{"compound": "LaAuZnAs2", "space_group": "P3m1", "system": "(11-20) surface, 6.5 Å film", "method": "r2SCAN+SOC", "calculated E_gap [eV]": 0.7}
{"compound": "(11-20)-oriented NaBeP surface", "space_group": "P-6m2", "system": "9.1 Å slab", "method": "HSE06", "calculated E_gap [eV]": 1.2}
{"compound": "(10-10)-oriented Nb2ZnAl3 surface", "space_group": "P6_3/mmc", "system": "13.3 Å slab", "method": "r2SCAN", "calculated E_gap [eV]": 0.0}
{"compound": "(100)-oriented Ti5In2Bi surface", "space_group": "I4/mmm", "system": "4.2 Å slab", "method": "vdW-DF3-opt2", "calculated E_gap [eV]": 0.0}
{"compound": "SrZnO2", "space_group": "Pnma", "method": "HSE06", "calculated E_gap [eV]": 3.8, "experiment": "SrZnO2 (Pnma): band gap = 3.95 eV (nanostructure, optical absorption edge)"}
{"compound": "MgSc2Ir", "system": "(110) film, about 9 Å thick (on the ordered crystal's own axes), with Co for the outermost Ir", "method": "HSE06", "calculated E_gap [eV]": 0.0}
{"compound": "MgCd4S5", "space_group": "I-4m2", "method": "N12-SX", "calculated E_gap [eV]": 2.6}
{"compound": "(100)-oriented LaIr2In2 surface", "space_group": "I4/mmm", "system": "6.4 Å slab", "method": "HSEsol+SOC", "calculated E_gap [eV]": 0.0}
{"compound": "(11-20)-oriented Na2TaVSe4 surface", "space_group": "P-6m2", "system": "3.5 Å slab", "method": "HSE06", "calculated E_gap [eV]": 0.0}
{"compound": "(001)-oriented ordered Cd0.5Hg0.5Te surface", "space_group": "Pnma", "system": "12.1 Å slab", "method": "HSE06", "calculated E_gap [eV]": 1.5}
{"compound": "(110)-oriented In2SnS surface", "space_group": "I-42d", "system": "8.8 Å slab", "method": "HSE03+SOC", "calculated E_gap [eV]": 1.0}
{"compound": "MnFe2PdNi2", "system": "(110) film, about 7 Å thick, with platinum in place of the outermost manganese", "method": "HSE06", "calculated E_gap [eV]": 0.0}
{"compound": "ordered Sr0.5Ca1.5IrAuIn4", "space_group": "Cm", "method": "r2SCAN+SOC", "calculated E_gap [eV]": 0.0}
{"compound": "Y2AsTe", "space_group": "C2/m", "method": "HSE06", "calculated E_gap [eV]": 0.0}
{"compound": "Ti5VPb2O", "space_group": "Cm", "method": "LDA", "calculated E_gap [eV]": 0.0}
{"compound": "SrPtGa3", "space_group": "Cmcm", "system": "(100) surface, 6.3 Å film", "method": "HSE06", "calculated E_gap [eV]": 0.0}